Calculated properties

crystal & symmetry & system & expt. & method & remark & result \\
\hline
SrIr2Zn9 & I41/amd & - & - & r2SCAN & - & electric field gradient (EFG) Vzz at iridium nuclei 15.0 ×10²¹ V/m²; asymmetry parameter of the electric field gradient at Ir 0.65 \\
α-lithium iridate & - & - & band gap 0.34 eV (optical conductivity onset) & r2SCAN+rVV10, corrected for spin-orbit coupling & - & calculated bandgap 0.53 eV \\
wolframite-type ScTaO4 & P2/c & interstitial O, in the growth that favours it most & - & r2SCAN with HSE06 band edges & - & formation energy at the VBM for charge state +3 0.28 eV \\
NiHg₂K₂Br₈ & C2/m, monoclinic & - & - & HSE06 & - & calculated bandgap 2.75 eV \\
sulvanite VCu₃S₄ & - & - & - & HSE06 + spin-orbit coupling & - & undoped conductivity σ divided by scattering time τ at 900 K 6.5e-05 ×10¹⁸ per Ω m s \\
Pd₈Ni₂Mn & C2/m, monoclinic & - & - & r2SCAN & - & mean Bader atomic volume of manganese 10.7 Å3; mean Bader atomic volume of nickel 11.1 Å3; mean Bader atomic volume of palladium 15.5 Å3 \\
TiCa₂O₄ & Pnma, orthorhombic & Nb_Ti & - & r2SCAN with HSE06 band edges & - & (+1/0) charge transition level above the VBM 4.86 eV; (+1/0) charge transition level below the CBM 0.97 eV; (0/-1) charge transition level below the CBM 0.20 eV \\
ordered Hf₀.₅Ti₀.₅O₂ & I4₁/a, tetragonal & Ti_Hf & - & r2SCAN with HSE06 band edges & - & (-1/-2) charge transition level below the CBM 0.62 eV \\
α-lanthanum metaborate & - & Bᵢ & - & r2SCAN with HSE06 band edges & further charges may be stable & (-2/-3) charge transition level below the CBM 1.13 eV \\
Ti₅Si₄ & Pnma, orthorhombic & Si_Ti + Ti_Si antisite pair, charge: 0 & - & r2SCAN & - & E_f (close antisite pair) 3.77 eV \\
ThAu₂Rb₂Se₄ & C2/m, monoclinic & 197Au Mössbauer parameters & - & r2SCAN+rVV10 & - & Au quadrupole splitting 2.06 mm/s; electric field gradient (EFG) Vzz at gold nuclei 19.4 ×10²¹ V/m²; asymmetry parameter of the electric field gradient at Au 0.09 \\
TlAu₃Rb₂ & Pmma, orthorhombic & holes & - & HSE06 + spin-orbit coupling & - & absolute Seebeck coefficient S(T = 300 K) at doping level N = 1e+19 cm⁻³ -4 μV/K; absolute Seebeck coefficient S(T = 300 K) at doping level N = 1e+21 cm⁻³ 3 μV/K \\
rhombohedral perovskite LAO & - & F_O–Ca_La pair & - & PBE0 & - & (+1/0) charge transition level above the VBM 0.51 eV \\
ZnIr₂Ba & R3̄m, rhombohedral & - & - & r2SCAN & - & absolute value of the nuclear quadrupole coupling constant of iridium 309 MHz; highest pure quadrupole resonance frequency of iridium 154 MHz \\
IrNi₅Sc₆ & Cmmm, orthorhombic & - & - & r2SCAN & - & electric field gradient (EFG) Vzz at iridium nuclei -0.52 ×10²¹ V/m²; asymmetry parameter of the electric field gradient at Ir 0.44; absolute value of the nuclear quadrupole coupling constant of iridium 10.2 MHz; highest pure quadrupole resonance frequency of iridium 5.25 MHz \\
AgPtPd₂ & R3̄m, rhombohedral & - & - & r2SCAN & - & electric field gradient (EFG) Vzz at platinum nuclei -3.50 ×10²¹ V/m²; asymmetry parameter of the electric field gradient at Pt 0.00 \\
RhFeTi₂ & P4/mmm, tetragonal & - & - & r2SCAN + spin-orbit coupling & - & MAE per unit volume -0.15 MJ/m³; E_MCA -0.051 meV per magnetic atom \\
MnRbOSe & Pmmn, orthorhombic & - & - & r2SCAN & - & Se 4p orbital occupancy per atom 4.8; occupied Se 4p band center relative to the Fermi level -2.46 eV \\
Au₂Er₅Sb & I4/mcm, tetragonal & 197Au Mössbauer parameters & - & r2SCAN & - & Au quadrupole splitting -1.98 mm/s; electric field gradient (EFG) Vzz at gold nuclei -17.5 ×10²¹ V/m²; asymmetry parameter of the electric field gradient at Au 0.65 \\
BiHoLi₂S₄ & P2/m, monoclinic & - & - & HSE06 & 4f levels left out & calculated Eg (with SOC) 2.00 eV; calculated minimum direct band gap with spin-orbit coupling 2.44 eV \\
InGa2N3 & Cmc21 & interstitial N & - & r2SCAN with HSE06 band edges & further charges may be stable & (+3/+2) charge transition level above the VBM 0.11 eV; (+2/+1) charge transition level above the VBM 0.48 eV \\
Cr₃CsSe₃ & P6₃/m, hexagonal & - & - & r2SCAN + spin-orbit coupling & - & m_orb(Se) for M ∥ c 0.004 Bohr magnetons \\
(BiₓAs₁₋ₓ)₂Te₃ (x = 0.2335) & R3̄m, rhombohedral & statistically disordered mixed crystal & - & HSE06 & - & gap from the valence-band maximum to the conduction-band edge at zone-boundary k = (0.5, 0, 0.5) 0.98 eV; band gap from the valence band maximum to the conduction band edge near k = (0.13, 0.13, 0) 1.00 eV; gap from the valence-band maximum to the conduction-band edge at zone-boundary k = (0, 0.5, 1) 1.21 eV \\
Cr₂Ba₂FrF₁₁ & I4/mmm, tetragonal & - & - & r2SCAN + spin-orbit coupling & - & MAE per unit volume -0.030 MJ/m³; E_MCA -0.026 meV per magnetic atom \\